Simulation summary

Al2SeS (R3m), at 3 GPa by PBE+D3(BJ) -> electron effective mass 0.41 m_e
vacancy-ordered double perovskite Cs2PtCl6, -0.5% [111] uniaxial strain by DFT-PBEsol -> lowest optical phonon at the zone centre (negative if imaginary) 49.23 cm⁻¹, mean electronic relative permittivity 3.253, long-wavelength refractive index (mean over directions) 1.804 [experiment: unstrained Cs2PtCl6 (cubic I1_1, Fm-3m): refractive index = 1.757 (at 589 nm)]
K4CdAs2 (#166), keeping the K4ZnAs2 lattice by DFT-PBEsol -> shear modulus (Hill average) 7.45 GPa, Young's modulus (Hill average) 19.84 GPa, elastic constant C11 33.30 GPa, elastic constant C12 12.06 GPa, elastic constant C13 11.29 GPa
hexagonal MoP, +0.8% [0001] uniaxial strain by DFT-PBEsol -> volume 14.2 Å³/atom [experiment: unstrained MoP (P-6m2): volume = 14.35 Å³/atom (diffraction)]
Na5LiSe6 (#189) by optB86b-vdW (remark: doubtful: the k-mesh, or the interpolation on it, may be too coarse) -> density of states within about 0.4 eV of the Fermi level 0.263 states/eV per atom
MoSe2, two-dimensional (2D) nanosheet by DFT-PBE -> lattice constant a 3.318 Å, mean distance to the nearest neighbour 2.541 Å, height between the outermost atoms 3.339 Å
BVCGe (#160) by PET-MAD-S 1.6 (machine-learned potential) (remark: doubtful: it includes the strain energy of another functional's geometry) -> formation energy 0.08 eV/atom
Se (#51) by r²SCAN+D3(BJ) -> longest distance from Se to its first shell of neighbours 2.700 Å
Sr2CoZn2F10 (#12) by DFT-r2SCAN -> magnetic moment 0.00 μB/atom
NaCl-type SrS, (110)-plane biaxial strain: +3.6% by DFT-HSE06 -> calculated smallest direct gap 3.830 eV [experiment: unstrained SrS (NaCl type, Fm-3m): smallest direct gap = 4.83 eV (single crystal, 2 K, direct gap at X point)]
rutile GeO2 (P42/mnm) by DFT-PBE -> calculated smallest direct gap 1.536 eV [experiment: band gap = 4.68 eV (rutile)]
KLiH2O2 (#6) by DFT-PBE -> shortest distance from H to its first shell of neighbours 0.969 Å, longest distance from H to its first shell of neighbours 0.973 Å
B20 CoSi (#198), +3% (001) biaxial strain, out-of-plane dimension fixed by DFT-PBE -> calculated band gap 0.00 eV
InGaN2 (#8), uniaxial [001] strain of -4.5%, laterally clamped by DFT-PBEsol -> calculated smallest direct gap 0.609 eV [experiment: In0.5Ga0.5N (alloy, wurtzite, P63mc): band gap = 1.75 eV (film, 295 K, optical absorption)]
InAlO3 (Cm) by SevenNet-l3i5+D3(BJ) (machine-learned potential) -> shear modulus (Hill average) 60.70 GPa, Young's modulus (Hill average) 154.5 GPa, Poisson's ratio (Hill average) 0.273, longitudinal speed of sound in a polycrystal 5.871 km/s, transverse speed of sound in a polycrystal 3.283 km/s, elastic Debye temperature 486.4 K
Al2InGaO6 (P-6m2) by DFT-PBE -> electron effective mass 0.25 m_e
hexagonal diamond Si (P63/mmc), +1.5% biaxial strain in the (0001) plane by DFT (LDA) -> electron effective mass 0.28 m_e [experiment: unstrained Si (phase not stated): electron mass = 0.19 m_e (smallest effective mass)]
WMo3N4 (#164) by optB88-vdW -> density of states within about 0.2 eV of the Fermi level 0.368 states/eV per atom
Ta2O5 (#25), -1.2% [010] uniaxial strain by PET-OMat-S (machine-learned potential) -> volume 12.7 Å³/atom [experiment: unstrained Ta2O5 (Pmmm): volume = 12.73 Å³/atom (diffraction)]
L12 Pd3Fe by DFT-PBE -> magnetic moment 1.07 μB/atom [experiment: saturation moment per atom = 1.06 μB (Cu3Au type, 300 K)]
vacancy-ordered double perovskite Cs2SnCl6 by DFT-PBE (remark: without LO-TO splitting) -> highest zone-center phonon 280 cm-1 [experiment: highest zone-centre phonon = 308 cm⁻¹ (vacancy-ordered double perovskite, powder, Raman spectroscopy)]
NbV2O6 (P-3m1), on the lattice of NbZr2O6 by r²SCAN+D3(BJ)-ATM (remark: doubtful: the average over energy may be far from the value at the Fermi level itself, and can even change the other way) -> density of states within about 0.2 eV of the Fermi level 0.586 states/eV per atom
In3AsSb2 (#44), (001)-plane biaxial strain: +1.5% by PET-OMAD-S (machine-learned potential) -> volume 32.7 Å³/atom
Al3PAs2 (#9) by GFN1-xTB (tight binding) -> longitudinal speed of sound in a polycrystal 5.741 km/s, transverse speed of sound in a polycrystal 3.074 km/s, elastic Debye temperature 367.6 K
GeTiSe4 (#65) by BLYP -> volume 25.8 Å³/atom
vacancy-ordered double perovskite Cs2WCl6 (#225) by MACE-MPA-0 (machine-learned potential) -> longitudinal speed of sound in a polycrystal 1.705 km/s, transverse speed of sound in a polycrystal 1.014 km/s, elastic Debye temperature 103.3 K
CoRuNi (#156) by MACE-MPA-0 (machine-learned potential) -> formation energy 0.16 eV/atom
MnTiAsP (#156) by DFT-PBE -> density of states within about 0.2 eV of the Fermi level 0.688 states/eV per atom, mean Fermi velocity 2.964 10⁵ m/s, spin polarisation near the Fermi level -15.17 %, largest spin moment on one atom 2.614 μB
Hg6STe5 (P-4m2) by Stillinger-Weber (force field) -> volume 32.1 Å³/atom
H4CuO2Cl2 (#12) by DFT-PBEsol (remark: not the ground state) -> magnetic moment 0.11 μB/atom
ZnSiO3 (C2/m), -2.4% biaxial strain in the (010) plane by CHGNet 0.3.0 (machine-learned potential) -> volume 9.5 Å³/atom [experiment: unstrained ZnSiO3 (C2/c): volume = 11.05 Å³/atom (diffraction)]
InGa3Al4N8 (Cm), +1.5% uniaxial strain along [001], other dimensions held by DFT-r2SCAN -> hole mass (harmonic mean over directions) 0.813 m_e, energy relative to the unstrained cell 2.657 meV/atom, uniaxial stress, positive in tension 5.219 GPa